DFT results

LDA+U gives a neutral W vacancy in Ca₂CoWO₆ (P2₁/c) (40-atom simulation cell) a total spin moment ms of the cell of 14 Bohr magnetons and a largest atomic spin magnetic moment of 3.031 Bohr magnetons.
r2SCAN+rVV10 gives Se-site As (site 2 of 4) in TaWSe₂Te₂ (P3m1) (site fraction 1/12) a density of states within about 0.4 eV of the Fermi energy of 0.384 states/eV per atom.
r²SCAN predicts that a (100)-oriented BeCdSe₂ surface (Pmn2₁) (11.7 Å thin film) has an electron affinity (EA) of 3.6 eV.
HSE12s gives the (10-10) surface of Sc2RhGa3 (P63/mmc) (4.5 Å film) (remark: doubtful: it includes the strain energy of another functional's geometry) an E_surf of 1.4 J/m2.
rVV10 predicts that S-site Ni (site 3 of 3) in TiS₃ (P2₁/m) (site fraction 1/24) has a calculated width of the largest electronic gap close to EF of 0.540 eV and a calculated occupied-unoccupied gap of 0.540 eV. As measured, undoped TiS3 (P21/m) has a band gap of 1.07 eV (optical absorption).
HSE predicts that a (100)-cut slab of Rb₂NiSb₂ (thickness t ≈ 7 Å (ordered-cell indices), Bi substitution at the outermost Sb sites) has an electron affinity (EA) of 1.9 eV.
DD-RSH-CAM predicts that S substituting for O (site 3 of 4) in Cu4In3GaO8 (P2/m) (1 in 16) has a calculated width of the largest electronic gap close to EF of 2.575 eV and a calculated occupied-unoccupied gap of 2.575 eV.
r2SCAN+D3(BJ)+SOC gives a (100)-oriented Nb₂Ir₂In surface (P4/mbm) (3.8 Å thin film) (remark: doubtful: it includes the strain energy of another functional's geometry) an E_surf of 2.5 J/m2.
SevenNet-0 (machine-learned potential) gives LuAg2O4 (I41/a) a G_VRH of 43.25 GPa, a Hill Young's modulus EH of 115.7 GPa, a c11 of 179.7 GPa, a c12 of 79.82 GPa, a c13 of 80.36 GPa and a c33 of 238.6 GPa.
LDA predicts that CoCu5 (Pm) has a net magnetic moment μ of 0.2 μB/atom.
r²SCAN predicts that Si-site As in Hf₂PdSi₂ (Immm) (site fraction 1/16) has a substitution energy of 0.2 eV.
PET-MAD-S 1.6 (machine-learned potential) predicts that Ag₅Cu (Amm2) has a G_VRH of 31.70 GPa, a Hill Young's modulus EH of 85.29 GPa, a VRH Poisson's ratio of 0.345, a polycrystalline longitudinal sound velocity of 3.640 km/s, an aggregate shear-wave velocity VS of 1.769 km/s and a Debye temperature from elastic wave velocities of 232.6 K.
HSE gives the (10-10) surface of Y2FeCo3 (P63/mmc) (4.4 Å film) a calculated electronic band gap of 0.0 eV.
HISS gives a (100)-oriented AcZnPO surface (P4/nmm) (6.1 Å thin film) a calculated electronic band gap of 1.6 eV.
r2SCAN+D3(BJ) gives Si-site Al (6-fold site) in Sn₂GeSi₃N₈ (C2/m) (site fraction 1/6) (remark: doubtful: the moment doesn't fit the electron count, so bands are partly filled on this k-mesh) a total spin moment ms of the cell of 0.719 Bohr magnetons and a largest atomic spin magnetic moment of 0.108 Bohr magnetons.
HISS gives AgCuF₃ (Pnma) (remark: doubtful: the cells may differ in a second way, such as a distortion that only some of them made, so their differences needn't come from the stated change) a calculated electronic band gap of 4.3 eV.
PET-OMat-S (machine-learned potential) predicts that LaScPtNiZn₄ (Amm2) has a formation energy of -0.5 eV per atom.
r²SCAN predicts that In substituting for Sn in hexagonal Mn3Sn (P63/mmc) (1 in 6) (remark: doubtful: the cell may not be fully relaxed) has a substitution energy of 0.6 eV.
GGA-PBEsol predicts that a (10-10)-oriented In₂S surface (P31m) (17.1 Å thin film) (remark: doubtful) has an E_vac − EF of 4.1 eV.
mBEEF gives Te-site Sb in a sheet of TaWS₃Te (site fraction 1/6) a density of states within about 0.4 eV of the Fermi energy of 0.459 states/eV per atom.
GGA-PBEsol gives HfTa₄N₄ (I4/m) a calculated electronic band gap of 0.0 eV.
HSE gives Sn-site Cu in SnGe₆Se₃Te₄ (Cm) (site fraction 1/4) (remark: doubtful: it includes the strain energy of another functional's geometry) a substitution energy of 0.4 eV.
GGA-PBEsol predicts that Ag-site Zn (site 2 of 2) in Ag₂PbSnCl₆ (R3) (dopant: Zn, 12.5%) has a calculated width of the largest electronic gap close to EF of 2.322 eV and a calculated occupied-unoccupied gap of 0.000 eV.
SG4 predicts that a (11-20)-oriented MgCd₄Te₅ surface (R3m) (9.2 Å thin film) has an ionization potential (IP) of 5.3 eV.
rVV10 predicts that an ultrathin sheet of Sn₃Pt₂S₁₀ (C2/m) (thickness of 2 layers) has an electron affinity (EA) of 5.1 eV.
r²SCAN predicts that a (11-20)-oriented RbLiHgF₆ surface (P312) (10.8 Å thin film) has an electron affinity (EA) of 8.0 eV.
MS1 gives Zr-site Ca in scheelite-type ZrGeO₄ (site fraction 1/4) a total spin moment ms of the cell of 2 Bohr magnetons and a largest atomic spin magnetic moment of 0.233 Bohr magnetons.
HSE predicts that Pt₅Ni (Cmmm) has a calculated electronic band gap of 0.0 eV.
r2SCAN+D3(BJ) gives a sheet of VTeSe4 (C2/m) (3 layers) an E_vac − EF of 5.7 eV.
GGA-PBEsol gives a (110)-cut slab of Cs₂TcBr₆ (thickness t ≈ 11 Å (ordered-cell indices), I substitution at the outermost Br sites) an E_vac − EF of 5.2 eV.
MS0 gives the (11-20) surface of ZrAgAl (P63/mmc) (4.5 Å film) a density of states within about 0.2 eV of the Fermi energy of 0.909 states/eV per atom.
WC predicts that Ti4AgZn (P4/mmm) has a density of states within about 0.4 eV of the Fermi energy of 0.836 states/eV per atom.